DFT results

Compound	Symmetry	System	Theory	Result	measured
HfZrC2	I41/amd	-	DFT-r2SCAN	electronic DOS in a window of about ±0.2 eV centered on the Fermi energy 0.123 states/eV per atom	-
SnSi3	P3m1	on the lattice of GeSi3	DFT-PBEsol	electronic DOS in a window of about ±0.2 eV centered on the Fermi energy 0.126 states/eV per atom	-
SbGaNAs	Pmm2	-	DFT-PBEsol	calculated density 6.099 g/cm3; avg. NN distance r_NN 2.214 Å; unit cell dimension a 3.512 Å; cell length b 4.355 Å; c-axis lattice parameter 4.992 Å; average nearest-neighbor distance at the 2-coordinate Sb site 2.287 Å	-
LiBGeSe4	I-4	-	DFT (LDA)	volume 22 Å³ per atom	-
Ag	Fm-3m	at 9 GPa	WC	electronic DOS in a window of about ±0.2 eV centered on the Fermi energy 0.253 states/eV per atom; average Fermi velocity 14.42 10⁵ m/s	-
sphalerite-type cadmium selenide	-	+1.6% biaxial strain parallel to (001)	DFT-PBEsol	lowest zone-centre optic mode frequency (negative when imaginary) 162.5 cm-1; isotropic average of the lattice thermal conductivity tensor at 300 K 8.788 W/m-K; in-plane (⊥ c) lattice thermal conductivity at 300 K 8.842 W/m-K; phonon thermal conductivity along the c-axis at 300 K 8.682 W/m-K; κ_l,avg (300 K, no isotope scattering) 9.065 W/m-K	unstrained CdSe (hexagonal, P63mc): thermal conductivity 6.9 W/(m K) (single crystal, along c); unstrained CdSe (hexagonal, point group 6mm, P63mc): thermal conductivity 6.2 W/(m K) (single crystal, in the basal plane, 293 K); unstrained CdSe (wurtzite, P63mc): thermal conductivity 6.2 W/(m K) (single crystal)
CdAgSb	F-43m	-	DFT-PBEsol	electronic DOS in a window of about ±0.2 eV centered on the Fermi energy 0.315 states/eV per atom; average Fermi velocity 9.196 10⁵ m/s	-
Sr4SeS3	Pm-3m	-	PET-OMAD-S (machine-learned potential)	volume 27 Å³ per atom	-
Ru2Al3	I4/mmm	-	DFT-r2SCAN	electronic DOS in a window of about ±0.2 eV centered on the Fermi energy 0.239 states/eV per atom; directionally averaged bare plasma frequency 4.420 eV; intraband plasma frequency ω_p (E ∥ ab) 4.955 eV; bare c-axis plasma frequency ω_p,c 3.083 eV; direction-averaged ρλ 16.91 10⁻¹⁶ Ω m²; basal-plane resistivity scaling figure of merit (ρ_0λ) 13.75 10⁻¹⁶ Ω m²	-
tin monosulfide (SnS)	P42/mmc	-	PET-OMAD-S (machine-learned potential)	volume 25 Å³ per atom	SnS (Pnma): volume 24.54 Å³/atom (diffraction)
antifluorite rubidium selenide	Fm-3m	-0.75% biaxial strain parallel to (001)	HSE06@PBE	calculated electronic band gap 2.7 eV	-
Zr2CN	P4/mmm	-	DFT-PBEsol	volume 12 Å³ per atom	-
c-boron nitride	-	under 2 GPa pressure	GFN1-xTB (tight binding)	directionally averaged hole effective mass (harmonic mean) 0.742 m₀	-
tantalum phosphide (TaP)	I41md	-	DFT-HSE06	calculated electronic band gap 0.0 eV	band gap 0 eV (metallic, no gap)
epsilon-zirconium dihydride	-	-	DFT-r2SCAN	volume 9 Å³ per atom	volume 9.25 Å³/atom (diffraction)
Ti2VCN2	I4/mmm	-	DFT-PBEsol	formation energy per atom -1.4 eV per atom	-